With GGA-PBE, we obtain for ordered Cd0.75Hg0.25O in #221 a density of 8.904 g/cm^3, an average nearest-neighbor distance ⟨dNN⟩ of 2.412 Å, a lattice constant a of 4.824 Å and a ⟨dNN⟩ (Hg site, 6-fold coordination) of 2.412 Å.
Calculations on TiSnPb2O6 in #123 with GGA-PBEsol (remark: without LO-TO splitting) yield an ω_max(Γ) of 745 cm⁻¹.
With GGA-PBEsol, we obtain for TaScSr2O6 in #123 a ΔHf of -3.2 eV/atom.
Calculations on PdPbBaO3 in #44 (at 2.5 GPa) with PET-OMat-S (machine-learned potential) yield a volume of 17 Å^3/atom.
With GGA-PBEsol, we obtain for Ni2CoSi6 in #71 (+3% uniaxial strain along [100], other dimensions held) a near-Fermi-level density of states (DOS, window half-width ≈ 0.2 eV) of 0.172 states/eV per atom and a uniaxial stress (tension positive) of 8.144 GPa.
With GGA-PBE, we obtain for Au4In2Pd3Sb3 in P3m1 a density of 9.936 g/cm^3, an average nearest-neighbor distance ⟨dNN⟩ of 2.743 Å, a lattice constant a of 4.252 Å, a lattice parameter c of 18.17 Å and a mean radius of the first coordination shell around the indium site of 2.957 Å.
Calculations on tetragonal TiPbO3 in #99 with r2SCAN meta-GGA yield a theoretical minimum direct band gap of 3.293 eV.
Calculations on Pb2HfTiO6 in Pmm2 (+1.6% biaxial strain in the (001) plane) with PET-MAD-S 1.6+D3(BJ) (machine-learned potential) yield a total energy per atom referenced to zero strain of 5.345 meV per atom and a mean biaxial stress (tension positive) of 3.981 GPa.
Calculations on AuCu3-type In3Y with r2SCAN meta-GGA yield a density of 7.305 g/cm^3, an average nearest-neighbor distance ⟨dNN⟩ of 3.266 Å, a lattice constant a of 4.618 Å and a ⟨dNN⟩ (In site, 12-fold coordination) of 3.266 Å. Measurements on In3Y (Pm-3m) find a = 4.592 Å (experimental value quoted from Havinga et al. 1970).
Calculations on ZrHfLaKO6 in #82 with r2SCAN meta-GGA yield a volume of 14 Å^3/atom.
With MACE-MPA-0 (machine-learned potential), we obtain for Ge3ZrO8 in #121 a ΔHf of -2.1 eV/atom.
Calculations on Al2ScYO6 in #164 with revTPSS yield a hole eff. mass (directional harmonic avg.) of 1.162 m_e.
With DFT-LDA, we obtain for rhombohedral AlLaO3 in #167 an electron effective mass of 0.72 m_e.
With DFT-LDA, we obtain for Fe2Ca3O6 in #139 (on the lattice of Sr3Fe2O6) a near-EF spin polarization of -50.89 % and a maximum atom-resolved spin moment of 2.842 μB.
Calculations on H12CuSiN2O6 in P-1 with r2SCAN meta-GGA yield a net spin moment of 0.0 μB/atom.
Calculations on WC-type NbN (-2.4% biaxial strain in the (10-10) plane, other dimensions held) with GGA-PBE yield an average nearest-neighbor distance ⟨dNN⟩ of 2.192 Å, a shortest Nb nearest-neighbour distance of 2.192 Å and a maximum first-shell Nb–neighbour separation r_max of 2.207 Å.